Computed values

Crystal, Space group, System, measured, Functional, Remark, Result
tetragonal CrNi4, I4/m, -, -, HSE06, -, "near-Fermi-level density of states (DOS, window half-width ≈ 0.4 eV) 0.650 states/eV per atom; maximum zone-centre phonon frequency ω_max of the modelled cell 292.7 cm⁻¹"
Ti3TaAl2N2, P3m1, -, -, OFR2, -, calculated energy band gap 0.00 eV
rock-salt InAs, Fm-3m, -, InAs (F-43m): volume = 27.79 Å³/atom (diffraction), HISS, -, volume 22.5 Å3/atom
tetragonal BaAu2Zn2, I4/mmm, -, -, PET-OMAD-S (machine-learned potential), -, elastic stiffness constant C44 21.41 GPa; isotropic Poisson ratio (VRH) 0.406; polycrystalline longitudinal elastic wave velocity v_l 2.887 km/s; v_t (polycrystal) 1.146 km/s; θ_D from the mean sound velocity 137.7 K
NbCu3, P4/nmm, on the lattice of NbAu3, -, HSE06, -, calculated energy band gap 0.00 eV
tetragonal FeAgO4, I-4, -, -, PBEsol, doubtful, heat of formation -0.57 eV atom⁻¹
tetragonal RbKPo, I-4m2, -, -, r2SCAN, -, ⟨ε_∞⟩ 3.537; long-wavelength refractive index n_∞ averaged over polarisation directions 1.881
tetragonal Mg4Zn3O7, I4/mmm, -, -, PBEsol, -, conduction-band effective mass 0.34 m_e